DFT results

Calculations on millerite (NiS) in R3m with RPBE yield a unit-cell parameter a of 9.676 angstrom and a unit cell dimension c of 3.172 angstrom. As measured, it has a = 9.62, c = 3.149 Å (millerite, 298 K, X-ray powder diffraction).
Calculations on CsDyZnTe3 in Cmcm with DFT-LDA yield a unit-cell parameter a of 4.288 angstrom, a cell length b of 16.352 angstrom and a unit cell dimension c of 11.348 angstrom. In the lab, CsDyZnTe3 (Cmcm) shows a = 4.384, b = 16.709, c = 11.619 Å (153 K, diffraction, on the paper's own axes).
With revPBE+D3, we obtain for AlTa<sub>4</sub>C<sub>3</sub> in P6<sub>3</sub>/mmc a unit-cell parameter a of 3.066 angstrom and a unit cell dimension c of 24.395 angstrom. Experimentally, it has a = 3.09, c = 23.7 Å (β).
With OFR2, we obtain for L21 GaVNi<sub>2</sub> a unit-cell parameter a of 5.725 angstrom. As measured, it has a = 5.806 Å (diffraction).
Calculations on russellite WBi<sub>2</sub>O<sub>6</sub> with r2SCAN+rVV10 yield a unit-cell parameter a of 5.429 angstrom, a cell length b of 16.399 angstrom and a unit cell dimension c of 5.428 angstrom. Experiment gives WBi2O6 (Pca21) a = 5.42 Å (russellite, on the paper's own axes).
Calculations on Li2O in Fm-3m with revPBE yield a unit-cell parameter a of 4.685 angstrom. Experiment gives it a = 4.619 Å (antifluorite).
With r²SCAN, we obtain for Heusler MnFe<sub>2</sub>Si a unit-cell parameter a of 5.570 angstrom. In experiments on MnFe2Si (Fm-3m), a = 5.67 Å (polycrystal, 295 K, X-ray diffraction).
Calculations on tetragonal LaOCl in P4/nmm with HSE yield a unit-cell parameter a of 4.113 angstrom and a unit cell dimension c of 6.946 angstrom. Experiment gives it a = 4.119, c = 6.883 Å (298 K).